When a two-dimensional crystal of W₂Mo₃Se₁₀ is calculated with HSE06 hybrid DFT, the E_vac − E_VBM is 5.63 eV. We ran HSE06 hybrid DFT on a neutral S vacancy (site 3 of 3) in Y8S7 in I4/mmm (30-atom cell) and found that its calculated energy gap between occupied and unoccupied states is 0.000 eV. We ran r2SCAN meta-GGA on a neutral Se vacancy (next to 1 Mo and 2 Nb) in a sheet of NbMo2Se6 (27-atom cell) and found that its thickness d from the bottommost to the topmost atom is 3.493 Å, its average outward displacement of the defect's nearest neighbors is -0.069 Å and its maximum atomic displacement in the host lattice is 0.140 Å. When the (112̄0) surface plane of VW₂CN₂ in P6̄m2, no. 187 (4.3 Å thick film) is calculated with PBEsol+DMFT, the calculated bandgap is 0.00 eV. We ran HSE06 hybrid DFT on neutral I_Ge in RbGeBr₂I in P2₁/m, no. 11 (30-atom supercell, elemental reference states) and found that its formation enthalpy is 1.56 eV. When Ca_Ti (3-fold site) in Ti₄AlN₃ MAX phase (doped with 3.12% calcium) is calculated with HSE06 hybrid DFT, the calculated energy gap between occupied and unoccupied states is 0.000 eV. We ran N12 on the (001) surface plane of MgCo₄Sn₆ in I4̄2m, no. 121 (14.0 Å thick film) (remark: doubtful: it includes the strain energy of another functional's geometry) and found that its surface energy σ is 1.32 J/m^2. When Cs₂SnBr₄I₂ in I4/mmm, no. 139 is calculated with SCAN+rVV10, the effective mass of electrons is 0.40 m_0. We ran HSE06 hybrid DFT on Sr₆S₅Se in C2/m, no. 12 and found that its calculated bandgap is 3.37 eV. When neutral V_Al in MnGaAlO₄ in Cmcm, no. 63 (cell size N_atoms = 28) is calculated with r2SCAN meta-GGA (remark: not the ground state), the total spin moment per cell is 17 μ_B and the largest atomic spin magnetic moment is 3.841 μ_B. When neutral Mg_Co in Mg₂CoAl₃ in P6₃/mmc, no. 194 (36-atom supercell, elemental reference states) is calculated with DFT (PBEsol), the formation enthalpy is 1.47 eV. We ran DFT-LDA on MnFeAs in F4̄3m, no. 216 and found that its net spin moment is 0.67 μB/atom. When a slab model of the (110) surface of HfTi₂Se (thickness t ≈ 10 Å (ordered-cell indices), Mn substitution at the outermost Ti sites) is calculated with DFT (PBEsol), the average nearest-neighbour interatomic distance is 2.546 Å, the thickness d from the bottommost to the topmost atom is 8.506 Å and the distance from a substituted site to the nearest host atom in the film is 2.390 Å. When MgLaAg in P6̄2m, no. 189 is calculated with BEEF-vdW, the volume is 27.0 Å^3/atom. We ran DFT (PBEsol) on the (101̄0) surface plane of Co₅Al in P6̄2m, no. 189 (7.4 Å thick film) and found that its DOS within ~0.2 eV of E_F is 1.141 states/eV per atom, its spin polarization near the Fermi level is -58.14 % and its largest atomic spin magnetic moment is 1.647 μ_B. We ran MACE-MPA-0 (machine-learned potential) on the (010) surface plane of ScPb₂BiO₆ in P2₁/c, no. 14 (5.8 Å thick film) and found that its surface energy σ is 0.56 J/m^2. We ran r2SCAN+SOC on N_Se in rock-salt ScSe (1 out of 16) (remark: doubtful) and found that its ΔE_sub is -0.05 eV. When a slab model of the (001) surface of TaNb₁₁ (thickness ~15 Å, Cr replacing the outermost Nb atoms) is calculated with DFT (PBEsol), the net spin moment is 0.40 μB/atom. We ran rev-vdW-DF2 on the (100) surface plane of YCoRuGe₂ in I4̄m2, no. 119 (6.1 Å thick film) and found that its vacuum work function is 4.51 eV. When CaMgTeSO₈ in P3m1, no. 156 is calculated with vdW-DF3-opt1 (remark: doubtful), the directional harmonic mean hole mass ⟨1/m_h*⟩⁻¹ is 2.991 m_0. We ran DFT-LDA on Sc5Ni4Zn in P4/mmm (remark: doubtful: it includes the strain energy of another functional's geometry) and found that its ΔE_f is -0.46 eV atom⁻¹. When AgCuS in Cmcm, no. 63 is calculated with HSE06 hybrid DFT, the calculated widest band gap in the vicinity of the Fermi level is 1.040 eV and the calculated energy gap between occupied and unoccupied states is 1.040 eV. Experimentally, AgCuS (room-temperature orthorhombic (beta), Cmc21) has a band gap of 1.25 eV (powder, 300 K, diffuse reflectance). We ran SG4 on Zn₃CdHg₆S₄Te₆ in Pm, no. 6 and found that its ΔE_f is -0.22 eV atom⁻¹. We ran r2SCAN+D3(BJ) on neutral Sᵢ in HfSnPt₂S₈ in P1, no. 1 (24-atom supercell, elemental reference states) and found that its formation enthalpy is 1.18 eV. We ran HSE06 hybrid DFT on Mg₃GaAlN₄ in Cc, no. 9 and found that its calculated widest band gap in the vicinity of the Fermi level is 3.308 eV and its calculated energy gap between occupied and unoccupied states is 3.308 eV. When neutral V_As in In₄P₃As in P4̄m2, no. 115 (32-atom supercell, elemental reference states) is calculated with r2SCAN meta-GGA, the formation enthalpy is 2.98 eV. When Si_Ge (8-fold site) in Ca₅Ge₃O in Fmmm, no. 69 (1 out of 12) is calculated with r2SCAN+rVV10, the DOS within ~0.4 eV of E_F is 0.522 states/eV per atom. We ran PET-OMat-S (machine-learned potential) on Y4Ni2Si3Ge in Cm and found that its volume is 19.3 Å^3/atom. We ran r2SCAN meta-GGA on the (110) surface of W2MoCo3 in Pmm2 (8.5 Å film) and found that its average nearest-neighbour interatomic distance is 2.456 Å, its film thickness (nucleus to nucleus) is 6.456 Å and its shortest interatomic distance is 2.409 Å. When Rb₄BeP₂ in R3̄m, no. 166 is calculated with HSE06 hybrid DFT, the ΔE_f is -0.39 eV atom⁻¹. When Ti_Hf (site 1 of 2) in Hf₄C₂SbAs in P6̄m2, no. 187 (1 out of 16) is calculated with rev-vdW-DF2, the DOS within ~0.4 eV of E_F is 0.437 states/eV per atom. When the (110) surface of LaY4Ag in P4/mmm (10.1 Å film) is calculated with DFT (PBEsol), the vacuum work function is 3.00 eV.